First-principles data

## BaLi2 (space group P6/mmm)
PET-OMat-S (machine-learned potential) results
bulk modulus K: 9 GPa

## Ga3PAsSb (space group P3m1), on the lattice of In3PAsSb
DFT-PBE results
bulk modulus K: 16 GPa

## tetragonal InLiO (space group P4/mmm)
RPBE results
bulk modulus K: 61 GPa

## rhombohedral ordered AlP0.5As0.5 (space group R3m)
DFT-PBE results
bulk modulus K: 75 GPa

## rhombohedral ordered AlSb0.5As0.5 (space group R3m)
PET-OMat-S (machine-learned potential) results
bulk modulus K: 57 GPa

## tetragonal gold (space group I4/mmm)
EAM (force field) results
bulk modulus K: 156 GPa
experimental value: Au (phase not stated): bulk modulus = 173.7 GPa (160 K, isothermal)

## cubic cupric selenide (space group Fm-3m)
PET-OMAD-S (machine-learned potential) results
bulk modulus K: 109 GPa

## WZ indium monophosphide
DFT-r2SCAN results
bulk modulus K: 68 GPa
experimental value: InP (F-43m): bulk modulus = 71 GPa (from measured elastic constants)

## Hg6S2Se3Te (space group P3m1), on the lattice of Cd6S2Se3Te
DFT (LDA) results
bulk modulus K: 65 GPa

## B1 rubidium hydride
PET-OMAD-S (machine-learned potential) results
bulk modulus K: 15 GPa
experimental value: bulk modulus = 10 GPa (powder, high-pressure X-ray diffraction)

## rock-salt hafnium(III) nitride
PET-OMat-S (machine-learned potential) results
bulk modulus K: 255 GPa
experimental value: bulk modulus = 260 GPa

## tetragonal Fe2Pt3Ni3 (space group P4mm)
EAM (force field) results
bulk modulus K: 187 GPa